DFT results

ordered Hg₀.₅Zn₀.₅S [P3m1, no. 156] ([0001] axis strained uniaxially by +0.8%) was studied in Stillinger-Weber (force field), where its cell volume per atom equals 22 A^3/atom.
RuNi₆Al [P4/mmm, no. 123] ([110] axis strained uniaxially by +0.8%) was studied in PBE, where its cell volume per atom equals 12 A^3/atom.
stannite-type Cu₂MnSnS₄ ((100) biaxial strain, ε = -0.75%) was studied in PBE, where its cell volume per atom equals 21 A^3/atom.
Within PET-OMat-S (machine-learned potential), monoclinic ZrO₂ is found to have a cell volume per atom of 12 A^3/atom. Measurements on it find a volume of 11.72 Å³/atom (diffraction).
cubic PbZrO3 [Pm-3m] was studied in PBE, where its cell volume per atom equals 15 A^3/atom. As measured, PbZrO3 (Pbam) has a volume of 14.27 Å³/atom (100 K, diffraction).
NaPCrO₄ [R3̄, no. 148] was studied in PBE+U, where its cell volume per atom equals 14 A^3/atom.
V₂AlC MAX phase [P6₃/mmc, no. 194] ([0001] axis strained uniaxially by +1%) was studied in PET-OMat-S (machine-learned potential), where its cell volume per atom equals 12 A^3/atom.
Cd₃HgSe₂Te₂ [Pmm2, no. 25] was studied in MACE-MPA-0 (machine-learned potential), where its cell volume per atom equals 34 A^3/atom.
Within LDA, ordered Hf₀.₈Ti₀.₂N [I4/mmm, no. 139] is found to have a cell volume per atom of 11 A^3/atom.
InGa₃P₃Sb [Pmm2, no. 25] ([100] axis strained uniaxially by +2.4%) was studied in optB88-vdW, where its cell volume per atom equals 25 A^3/atom.
In₂MoO₆ [P3̄1m, no. 162] was studied in PET-OMat-S (machine-learned potential), where its cell volume per atom equals 12 A^3/atom.
Within r²SCAN+D4, ordered AlSe₀.₇₅S₀.₂₅ [P3m1, no. 156] is found to have a cell volume per atom of 24 A^3/atom.
hcp Ir [P6₃/mmc, no. 194] ((0001) biaxial strain, ε = +2%) was studied in PBEsol, where its cell volume per atom equals 15 A^3/atom. Measurements on unstrained Ir (Fm-3m) find a volume of 14.15 Å³/atom (diffraction).
MoSSe [P6̄m2, no. 187] (under 3 GPa pressure) was studied in PET-OMAD-S+D3(BJ) (machine-learned potential), where its cell volume per atom equals 17 A^3/atom.
ordered Hf₀.₂₅Ti₀.₇₅O₂ [C222, no. 21] ((001) biaxial strain, ε = -2%) was studied in GFN1-xTB (tight binding), where its cell volume per atom equals 10 A^3/atom.
Nb₄Ta₂C₃ [C2/m, no. 12] was studied in PBE, where its cell volume per atom equals 14 A^3/atom.
MnPtNi₂ [R3̄m, no. 166] was studied in vdW-DF (remark: not the ground state), where its cell volume per atom equals 14 A^3/atom.
Within PBE, defect chalcopyrite ZnGa₂S₄ is found to have a cell volume per atom of 22 A^3/atom.
tetragonal LaC₂ was studied in PBEsol, where its cell volume per atom equals 16 A^3/atom. Experiment gives it a volume of 16.95 Å³/atom (diffraction).
Sn2CGe [P-4m2] was studied in PET-OMat-S (machine-learned potential), where its cell volume per atom equals 23 A^3/atom.
In4AlP5 [R3m] was studied in GFN1-xTB (tight binding), where its cell volume per atom equals 25 A^3/atom.
TaNbV₂O₁₀ [Amm2, no. 38] was studied in SevenNet-l3i5+D3(BJ) (machine-learned potential), where its cell volume per atom equals 16 A^3/atom.
Within PBEsol, Pb₂SnSe₃ [Pmmm, no. 47] (under 4.5 GPa pressure) is found to have a cell volume per atom of 23 A^3/atom.
Sb2Te3 [R-3m] (+2% biaxial strain in the (0001) plane) was studied in r²SCAN+D3(BJ), where its cell volume per atom equals 33 A^3/atom. Experiment gives unstrained Sb2Te3 (R-3m) a volume of 31.24 Å³/atom (diffraction).